Computed values

| formula | space group | system | experiment | method | volume [Å3/atom] |
|---|---|---|---|---|---|
| Ca2I2O2Zn | #12 | - | - | DFT (PBEsol) | 21.9 |
| Br2HK | #166 | uniaxially strained by -2.4% along [1-100] | - | r2SCAN meta-GGA | 36.2 |
| WO3 | Im-3 | - | WO3 (P21/c): volume = 13.22 Å³/atom (diffraction) | DFT (PBEsol) | 13.7 |
| SrPbTi2SnO8 | Cm | - | - | DFT (PBEsol) | 14.0 |